First-principles data

Co6BGa2 [P-62m, No. 189], ferromagnetic configuration | MS-B86bl | magnetization M: 0.90 μB/atom
AsSbSTe2 [Cm, No. 8] | GGA-PBEsol | calculated band gap: 0.00 eV
Na2InBiI6 [R3, No. 146], (0001)-plane biaxial strain: +1% | GLLB-SC | conduction-band effective mass: 0.96 m₀
Ru3NiCo3 [R3m, No. 160] | PET-OMat-S (machine-learned potential) | Hill-averaged shear modulus GH: 119.4 GPa | isotropic Young's modulus in the Voigt–Reuss–Hill (VRH) scheme: 300.9 GPa | elastic constant C11: 404.6 GPa | elastic constant C12: 144.4 GPa | elastic constant C13: 97.18 GPa | elastic constant C33: 397.8 GPa
TcAgF6 [R-3] | OFR2 (remark: doubtful: it includes the strain energy of another functional's geometry) | E_f: -1.77 eV atom⁻¹
Zr2HgAl [P4/mmm, No. 123] | DFT-LDA | bulk modulus B: 128 GPa
Nb2WMoSe8 [Pmm2, No. 25], uniaxially strained by +2.25% along [100] | r²SCAN+D3(BJ) | D(E) averaged from about 0.4 eV below to about 0.4 eV above EF: 0.398 states/eV per atom | E_strain: 4.467 meV atom⁻¹ | uniaxial stress (tension positive): 3.173 GPa
C4H9PO4Se [Pc, No. 7] | rVV10 (remark: doubtful) | conduction-band effective mass: 2.21 m₀
InGaAl4N2As4 [C2/m, No. 12] | PET-OMat-S (machine-learned potential) | Hill-averaged shear modulus GH: 41.71 GPa | isotropic Young's modulus in the Voigt–Reuss–Hill (VRH) scheme: 108.8 GPa | polycrystalline Poisson's ratio ν (Hill average): 0.304 | polycrystalline P-wave velocity: 5.215 km s⁻¹ | polycrystalline shear wave velocity: 2.768 km s⁻¹ | elastic Debye temperature θD: 367.3 K
Ta8Ru3Zn [P4/mmm, No. 123] | r²SCAN | a: 3.210 Å | lattice parameter c: 19.21 Å | ρ: 15.24 g/cc | mean nearest-neighbour distance: 2.754 Å | minimum first-shell coordination distance d_min of Ta: 2.727 Å | distance from Ta to its farthest first-shell neighbor: 3.270 Å
Sr2SI2 [P-3m1, No. 164] | rev-vdW-DF2 | bulk modulus B: 19 GPa
Lu6PtIn2 [P-62m] | r²SCAN | volume per atom: 25.9 Å³/atom
In2SnGeS4 [P2/m, No. 10] | WC | D(E) averaged from about 0.2 eV below to about 0.2 eV above EF: 0.419 states/eV per atom
KFeHf2O6 [Amm2, No. 38] | r²SCAN (remark: not the ground state) | magnetization M: 0.50 μB/atom
Pt6AgAu [P4/mmm, No. 123] | HSE | calculated band gap: 0.00 eV
Cu2ZnO4 [I41/amd] | GGA-PBEsol | calculated band gap: 0.29 eV
Zr2Si [I4/mcm, No. 140], under uniaxial strain of +2.4% in the [110] direction, other dimensions fixed | v2-sregTM | D(E) averaged from about 0.2 eV below to about 0.2 eV above EF: 0.498 states/eV per atom
CO [Pnma] | PBEsol+D3(BJ) | directional harmonic mean hole mass ⟨1/mh*⟩⁻¹: 5.494 m₀
TiNb3W3Al [R3], +1.5% uniaxial strain along [11-20] | PBEsol+DMFT | largest screened d-shell local moment in the paramagnetic phase: 0.094 μ_B | highest instantaneous on-site magnetic moment of the d electrons: 1.729 μ_B | mass enhancement m*/m: 1.062
HgZnSn2Sb4 [Aem2] | r²SCAN | volume per atom: 33.4 Å³/atom
Ag2GeO3 [Imm2] | GGA-PBEsol | E_f: -0.77 eV atom⁻¹
CH3N3O2S [P-1] | r²SCAN+D3(BJ) | volume per atom: 11.1 Å³/atom [measured: volume 11.45 Å³/atom (120 K, diffraction)]
In3Al4P4As3 [R3m, No. 160] | PET-MAD-S 1.6 (machine-learned potential) | volume per atom: 23.7 Å³/atom
Nb2Mo3Se10 [Cm, No. 8], -3.6% equibiaxial strain in (001), other strain components zero | rVV10 | D(E) averaged from about 0.4 eV below to about 0.4 eV above EF: 0.338 states/eV per atom | E_strain: 24.98 meV atom⁻¹ | ⟨σ∥⟩ (tension positive): -5.740 GPa
Ti2Si5C7 [R3m] | GGA-PBEsol | conduction-band effective mass: 0.52 m₀
C8H14O4 [P1, No. 1], (010)-plane biaxial strain: +0.5% | r²SCAN+D3(BJ) | ⟨σ∥⟩ (tension positive): 0.080 GPa
In2B2As3Sb [Fmm2], at 1 GPa | r²SCAN | distance from B to its farthest first-shell neighbor: 2.362 Å | volume change: -1.291 %
W2CoNiSi2 [R-3m, No. 166] | GGA-PBEsol | volume per atom: 14.4 Å³/atom
Hg2SnSiAs4 [I-42m, No. 121] | PET-MAD-S 1.6 (machine-learned potential) | volume per atom: 26.3 Å³/atom
Rb3RhO4 [I4/mmm] | v2-sregTM | D(E) averaged from about 0.2 eV below to about 0.2 eV above EF: 0.330 states/eV per atom | spin polarization near the Fermi level: 99.48 % | largest single-site spin moment (m_max): 0.912 μ_B
InSH [Pm], -1% uniaxial strain along [001] | r²SCAN+D3(BJ) | calculated band gap: 2.23 eV
BeZn3TeS3 [R3m, No. 160] | GGA-PBEsol | strong-absorption onset (α = 10 μm⁻¹): 3.191 eV | spectral reflectance at 589 nm: 23.30 % | n(589 nm): 2.864 | optical extinction coefficient at a wavelength of 589 nm: 0.074 | n(193 nm): 2.080 | optical extinction coefficient at a wavelength of 193 nm: 2.515